HSE06 predicts that Cl substituting for N (site 2 of 2) in Al8C3N4 (R-3m) (1 in 12) has an electronic DOS in a window of about ±0.4 eV centered on the Fermi energy of 0.077 states/eV per atom.
r2SCAN+SOC predicts that an Y6C2PS3(010) slab (No. 12) (11.3 Å thick) has a work function of 2.21 eV.
GGA-PBEsol predicts that a CuAg3Co2(11-20) slab (No. 156) (8.1 Å thick) has an electronic DOS in a window of about ±0.2 eV centered on the Fermi energy of 0.806 states/eV per atom, a spin polarization near the Fermi level of -55.83 % and a maximum site-projected spin moment of 1.790 Bohr magnetons.
BEEF-vdW gives neutral interstitial O in Ga3Sr4Ge (No. 25) (pure-element reservoirs, 32-atom supercell) (remark: doubtful: it includes the strain energy of another functional's geometry) a defect formation energy of -4.35 eV.
r2SCAN+SOC gives a W substitutional on Sc in AlGaSc (No. 187) (1-in-12 replacement) an electronic DOS in a window of about ±0.4 eV centered on the Fermi energy of 0.346 states/eV per atom.
r²SCAN gives a sheet of AlSCl (P3m1) (1 layer) (remark: doubtful) an electron affinity (EA) of 4.12 eV.
vdW-DF3-opt2 gives In2CuAuTe4 (No. 82) a heat of formation of -0.17 eV/atom.
PET-OMat-S (machine-learned potential) gives Ni4ZrTi2Si4 (No. 71) a heat of formation of -0.83 eV/atom.
HSE06 predicts that Zn substituting for In in InGaAlN3 (Cc) (1 in 6) (remark: doubtful: it includes the strain energy of another functional's geometry) has an energy of substitution of 2.11 eV.
HISS predicts that AlGaIn3Sb5 (No. 44) has a calculated min. direct gap of 0.953 eV.
LDA predicts that Co3PdNi (Cmcm) (remark: doubtful: it includes the strain energy of another functional's geometry) has a heat of formation of 0.09 eV/atom.
MACE-MPA-0 (machine-learned potential) gives a neutral Mo monovacancy (site 2 of 2) in MoZrN2 (No. 148) (pure-element reservoirs, 48-atom supercell) a defect formation energy of 0.01 eV.
HSE06 predicts that neutral antisite Zr on the Nb sublattice in Nb2Zr3Ge3 (No. 193) (pure-element reservoirs, 32-atom supercell) (remark: doubtful: it includes the strain energy of another functional's geometry) has a defect formation energy of -0.28 eV.
r²SCAN predicts that NaCl-type ytterbium monophosphide has a cell parameter a of 5.601 Å. Experimentally, it has a = 5.551 Å (diffraction).
BEEF-vdW gives an Au3Pd4(010) slab (No. 71) (9.9 Å thick) an electronic DOS in a window of about ±0.2 eV centered on the Fermi energy of 1.167 states/eV per atom.
r2SCAN+SOC predicts that an InLa8Mg2(001) slab (No. 12) (15.2 Å thick) has a work function of 2.99 eV.
GGA-PBEsol gives GaInHf4C2 (No. 12) an average volume per atom of 16.6 A^3/atom.
HSE06 gives a Mg substitutional on Cr in CrIn2ScO6 (No. 146) (1-in-4 replacement) a calculated maximum bandgap in the neighbourhood of the Fermi energy of 3.049 eV, a calculated occupied-unoccupied gap of 0.000 eV, a cell spin magnetic moment of 8 Bohr magnetons and a maximum site-projected spin moment of 2.410 Bohr magnetons.
GGA-PBEsol gives the (100) surface of Pt2GeSn (Pmmn) (7.9 Å film) a work function of 4.69 eV.
GGA-PBEsol gives the (100) surface of BaNiGe (Pnma) (8.8 Å film) a surface energy σ of 0.76 J/m^2.
r2SCAN+rVV10+SOC predicts that a WZn2MgN4(100) slab (No. 121) (9.4 Å thick) (remark: doubtful: it includes the strain energy of another functional's geometry) has a surface energy σ of 2.53 J/m^2.
GGA-PBEsol gives a VCsSe2(001) slab (No. 15) (8.0 Å thick) a maximum site-projected spin moment of 1.423 Bohr magnetons.
r²SCAN gives neutral antisite Pt on the Pd sublattice (next to 2 Fe, 6 Ni, 2 Pd and 2 Pt) in Ni3Pd3PtFe (No. 115) (pure-element reservoirs, 32-atom supercell) a defect formation energy of -0.33 eV.
PET-OMAD-S (machine-learned potential) gives MgCa2Sr2 (No. 139) an average volume per atom of 40.7 A^3/atom.
LDA gives neutral interstitial O in ZnMg5 (No. 123) (supercell of 54 atoms) an electronic DOS in a window of about ±0.4 eV centered on the Fermi energy of 0.369 states/eV per atom.
GGA-PBEsol predicts that an Al3Ga2O8(110) slab (No. 12) (14.5 Å thick) has a work function of 6.77 eV.
GGA-PBEsol gives neutral antisite Sn on the Ni sublattice (site 3 of 4) in SnNi8La3 (No. 8) (supercell of 36 atoms) an electronic DOS in a window of about ±0.4 eV centered on the Fermi energy of 0.710 states/eV per atom.
PET-OMAD-S (machine-learned potential) gives Al4Ga4SeSTe10 (P1) a heat of formation of -0.38 eV/atom.
r²SCAN gives W3TeO12 (No. 148) a heat of formation of -1.97 eV/atom.
GGA-PBEsol gives a (001)-oriented film of lead dichloride (slab thickness of about 9 Å) an electron affinity (EA) of 3.43 eV.
rVV10 predicts that TaSn2PtSe8 (P3m1) has a bulk modulus B0 of 40 GPa.
r²SCAN gives a neutral Y monovacancy in Ag6YMg (No. 12) (supercell of 32 atoms) a mean radial displacement of the defect's first coordination shell (positive outward) of -0.121 Å and a largest displacement of a host atom of 0.207 Å.